Computed values

Compound & Symmetry & System & Method & Remark & Result & measured \\
\hline
Cs2N3Cl & P4/mbm & - & SevenNet-0 (machine-learned potential) & - & elastic stiffness constant C44 3.05 GPa; ν_VRH 0.307; polycrystalline longitudinal elastic wave velocity v_l 2.514 km/s; speed of sound (shear waves, polycrystal) 1.325 km/s; Debye characteristic temperature from elastic data 145.4 K & - \\
Ni3Cu3Ga2 & Pmmm & under biaxial strain of +1.5% in the (010) plane & r2SCAN meta-GGA & - & volume 11.6 Å³/atom & - \\
CdSnO2 & Pmm2 & - & PET-OMat-S+D3(BJ) (machine-learned potential) & - & volume 17.0 Å³/atom & - \\
MnAu6Ag2 & C2/m & - & r2SCAN meta-GGA & - & volume 17.2 Å³/atom & - \\
Sr2Co2O5 & P4/mmm & - & r2SCAN meta-GGA & - & density ρ 5.500 g cm⁻³; average distance from each atom to its closest neighbor 2.070 Å; a 3.821 Å; lattice parameter c 7.715 Å; ⟨d⟩ from the Co site to its 5 NNs 1.921 Å & - \\
Hf2RuPdP2 & P-4m2 & - & TPSS & - & formation enthalpy -0.70 eV/atom & - \\
CsRbMnF5 & Pmmm & - & LDA+U & - & maximum site-projected spin moment 3.733 μ_B & - \\
RbKZnSe & F-43m & on the lattice of RbKZnTe & DD-r2SCANH & - & theoretical E_g^dir 2.764 eV & - \\
ZnLi7 & Fm-3m & - & DFT (PBEsol) & - & electronic density of states near the Fermi level (within about 0.2 eV) 0.465 states/eV per atom & - \\
Mg2Zn5STe6 & Cm & - & r2SCAN meta-GGA & - & formation enthalpy -0.74 eV/atom & - \\
CaIrFeGe2 & I-4m2 & - & DFT-LDA & - & electronic density of states near the Fermi level (within about 0.2 eV) 0.696 states/eV per atom; degree of spin polarisation around E_F -32.98 %; maximum site-projected spin moment 0.423 μ_B & - \\
SnCd3STe3 & P3m1 & - & PBEsol+D3(BJ) & doubtful: it includes the strain energy of another functional's geometry & formation enthalpy -0.27 eV/atom & - \\
FeAlGe & P4_2/mmc & - & DFT (PBEsol) & - & volume 14.3 Å³/atom & - \\
sodium aurate & Cmcm & +3% axial strain along [010] at fixed cross-section & DFT (PBEsol) & doubtful & harmonic mean of the directional hole effective masses 2.112 mₑ; strain energy 4.218 meV atom⁻¹ & - \\
CuAu-ordered In0.5Ga0.5P & - & lattice fixed to that of InAlP2 & DFT (PBEsol) & - & harmonic mean of the directional hole effective masses 0.160 mₑ & - \\
Pb & I4/mmm & - & HSE06 hybrid DFT & - & volume 30.9 Å³/atom & Pb (Fm-3m): volume = 30.32 Å³/atom (diffraction) \\